compound	space group	experiment	theory	volume [Å³ per atom]
Gd2Tl	#194	volume 28.34 Å³/atom (diffraction)	DFT-r2SCAN	29
Mg2Ir2Si3	#12	-	DFT-r2SCAN	16
BaNiIn6	#123	-	DFT-r2SCAN	26
C18H12F4I2N2	P-1	volume 12.50 Å³/atom (296 K, diffraction)	r2SCAN+rVV10	12
C17H14O3S2	#2	-	r2SCAN+rVV10	10
ScRh3Sn2	#164	-	DFT-r2SCAN	17
PbFe2(P2O7)2	#2	volume 12.16 Å³/atom (298 K, diffraction)	r2SCAN+U	12
NpS3	#11	-	r2SCAN+rVV10	24
PtAg3	#221	-	DFT-r2SCAN	17
YTaSn	P4/nmm	-	DFT-r2SCAN	24
Pt8Ag	#139	-	DFT-r2SCAN	15
RbSc2Br6	#12	-	r2SCAN+rVV10	35